Measurements on Bi (R-3m) find a volume of 35.38 Å³/atom (diffraction). At the PET-OMAD-S (machine-learned potential) level, rhombohedral Bi shows a volume of 34 Å³/atom.